Computed values

PBE0 predicts that Sc$_4$Ba$_3$O$_9$ [R$\bar{3}$m] has a volume of 14.3 Å3/atom.

r2SCAN gives Tb$_3$P$_2$S [Immm] a formation energy from the elements of -2.09 eV per atom.

the study of doping limits (r2SCAN+rVV10, against HSE06's band edges) gives cadmium diarsenide [I4$_1$22] a lowest Fermi level attainable by p-type doping, referenced to the VBM of 0.09 eV and an n-type doping limit below the CBM of -0.43 eV.

Boltzmann equation in r2SCAN gives ScAlCO [R-3m] (temperature: 300) an orientationally averaged κ$_{lat}$ at 300 K from r2SCAN of 17.5 W m⁻¹ K⁻¹, a lowest directional κ$_L$ at 300 K (r2SCAN, phonon BTE) of 16.21 W m⁻¹ K⁻¹, an anisotropy factor κ$_{lat}$(max)/κ$_{lat}$(min) at T = 300 K from the BTE with the r2SCAN meta-GGA of 1.12, a mean phonon Γ/ω at 300 K (r2SCAN BTE) of 1.66 % and a fractional contribution of intermode tunnelling to κ$_{ph}$ at T = 300 K from the phonon Boltzmann equation in r2SCAN of 1.71 %.

r2SCAN predicts that Heusler FeRu$_2$Si has a crystal density of 9.38 g/cm^3, an energy above the lowest-energy combination of other phases of -75 meV/atom, an atomisation energy per atom of 5.94 eV per atom and a total density of states (TDOS) at E$_F$ of 0.51 per eV per atom.

r2SCAN+rVV10 predicts that the (011) face of silver indium sulfide [Pna2$_1$] has a surface formation energy of 0.57 J m⁻².

r2SCAN+rVV10 gives ordered InAs$_{0.875}$P$_{0.125}$ [F$\bar{4}$3m] a net magnetization of 0.00 μ_B/atom.

an independent-particle absorption spectrum (r2SCAN, shifted to HSE06's gap) predicts that ordered BaHf$_{0.5}$Ti$_{0.5}$O$_3$ [P4/mmm] (gap: HSE06, wavelength: 193, thickness: 500) has a computed absorption onset offset E$_{onset}$ − E$_g$ of 0.16 eV, a n(193 nm) of 2.03 and an optical anisotropy Δn (193 nm) of 0.353.

HSE06 predicts that CaTeO4 [Pbcn] has a volume of 13.9 Å3/atom. In experiments on CaTeO4 (Pna21), the volume is 16.87 Å³/atom (293 K, diffraction).

r2SCAN predicts that the (010) face of CoGeS [P2$_1$/c] (spin polarization neglected) has a surface formation energy of 1.27 J m⁻².

r2SCAN+rVV10 predicts that the (0001) surface of Pd3Tl2S2 [R-3m] has a vacuum work function of 4.62 eV.

derived from AMSET without the carriers' screening of phonons (r2SCAN's bands fitted to HSE06's, with spin-orbit coupling), and from the phonons' Boltzmann equation (r2SCAN) predicts that AlCuTeSe [Cc] has a p-type zT_max at 600 K with κ$_{lat}$ extrapolated from 300 K of 0.241.

r2SCAN+U gives MoTlF$_4$ [C2/c] a shear modulus μ of 16 GPa and a Young's modulus (Y) of 41 GPa.

r2SCAN gives Be$_{15}$Cu$_8$Ta$_6$ [Fm$\bar{3}$m] a volume of 10.7 Å3/atom.

r2SCAN predicts that ordered Sc$_{0.25}$Al$_{0.75}$N [Amm2] has a lattice thermal conductivity along the a axis at 300 K from the Boltzmann transport equation with r2SCAN of 117.45 W m⁻¹ K⁻¹, a κ$_L$ along b at 300 K (r2SCAN, phonon BTE) of 71.94 W m⁻¹ K⁻¹, a lattice thermal conductivity along the c axis at 300 K (BTE, r2SCAN) of 70.24 W m⁻¹ K⁻¹, a MFP below which phonons contribute 50% of κ$_{lat}$ at 300 K (r²SCAN, BTE) of 88.1 nm, an average lattice thermal conductivity κ$_L$ at 300 K without isotope scattering (Boltzmann transport equation, r2SCAN) of 86.60 W m⁻¹ K⁻¹ and a τ$_{4ph}$⁻¹/τ$_{tot}$⁻¹ for heat-carrying modes (r2SCAN-BTE, T = 300 K) of 2.0 %.

r2SCAN+U gives SrMn$_2$O$_9$P$_2$ [C2] (remark: the magnetic order is undecided) a maximum local moment m$_{max}$ of 3.26 μB, a magnetic polarization J of 0.53 T and a ferromagnetic stabilization energy relative to the lowest competing magnetic order of 0.0 meV per magnetic atom.